Computed values

ZrPtP2F2 [Pm] was studied in SevenNet-l3i5+D3(BJ) (machine-learned potential) (remark: doubtful: it relaxed to a cell whose proportions differ from the given one's by over 8%), where its average volume per atom equals 17 Å^3/atom.
cubic K2CrAgBr6 [Fm-3m] was studied in PET-OMat-S (machine-learned potential), where its bulk elastic modulus equals 25 GPa.
Within DFT (LDA), monoclinic SnTiMoTe6 [Cm] is found to have a heat of formation of -0.3 eV per atom.
KSc2AgO4 [C2/m] (+1.5% uniaxial strain along [100]) was studied in DFT (LDA), where its calculated smallest direct gap equals 2.764 eV.
tetragonal Sb2Se [P4/nmm] was studied in PBE+D3(BJ), where its near-Fermi-level density of states (DOS, window half-width ≈ 0.2 eV) equals 0.443 states/eV per atom.
monoclinic Y2GeSiO7 [Cm] was studied in DFT (PBE), where its density equals 4.242 g/cc, its average distance from each atom to its closest neighbor equals 1.795 Å, its lattice constant a equals 6.985 Å, its b-axis lattice constant equals 9.153 Å, its cell length c equals 4.894 Å and its β angle of the conventional unit cell equals 102.2 deg.
cubic AlN (aluminum nitride) [F-43m] (biaxial ε∥ = +2%, (111) plane) was studied in DFT (PBE), where its static εr equals 9. When AlN (F-43m) is measured, the static permittivity is 8.07 (film, from the ellipsometric dielectric function).
3R-molybdenum diselenide [R3m] (biaxial ε∥ = -0.75%, (0001) plane) was studied in LDA (VWN), where its direction-averaged hole mass mh (harmonic mean) equals 0.938 m_e. Experiment gives MoSe2 (phase not stated) a hole mass of 0.75 m_e (monolayer, spin-resolved, heavier of two spin-split valence bands).
Within DFT (PBE), monoclinic Ge2Si [C2/m] is found to have a bulk elastic modulus of 69 GPa.
monoclinic CoAuC2Se2 [Pc] (biaxial ε∥ = -0.5%, (001) plane) was studied in PET-OMat-S (machine-learned potential), where its strain energy per atom equals 0.552 meV atom⁻¹ and its average in-plane stress (tensile positive) equals -1.327 GPa.
Within HSE06@PBE, Ba2YTaO6 [P4/mmm] (-1% uniaxial strain along [110]) is found to have a calculated energy gap of 4.3 eV. Experiment gives unstrained Ba2YTaO6 (Fm-3m) a band gap of 4.6 eV (powder, diffuse reflectance).
Within DFT (PBE), hexagonal CsCaBr3 (caesium calcium bromide) [P63/mmc] (remark: without LO-TO splitting) is found to have a highest-frequency Γ mode without LO–TO splitting of 266 cm^-1.